First-principles data

Formula, Symmetry, Case, Method, Result, experimental value
tantalum nickel sulfide, Cmcm, -, vdW-DF3-opt2, energy of formation -1.0 eV/atom, -
C14 ScMn2, P63/mmc, -, HSEsol, net moment 0.0 μB/atom, -
rhombohedral samarium metal, -, -, r²SCANh, lattice constant a 3.705 Å; lattice constant c 26.672 Å, "a = 3.621, c = 26.25 Å (α-Sm (rhombohedral), 298 K, hexagonal cell)"
Tl2SnS3, C2/m, using the r2SCAN-rVV10 relaxed structure, B3LYP, calculated band gap 1.9 eV, band gap = 1.44 eV (indirect)
Sr2ZnSn2OS6, P-421m, -, revPBE+D3, lattice constant a 9.613 Å; lattice constant c 6.301 Å, "a = 9.664, c = 6.33 Å (tetragonal)"
alpha-germanium(II) telluride, -, -, optB88-vdW, energy of formation -0.1 eV/atom, formation enthalpy = -33.5 kJ/mol
pyrite-type zinc disulfide, -, -, revPBE, volume 19 Å³/atom, -
trithorium tetranitride, R-3m, -, HSE06+D3, volume 16 Å³/atom, volume = 16.94 Å³/atom (diffraction)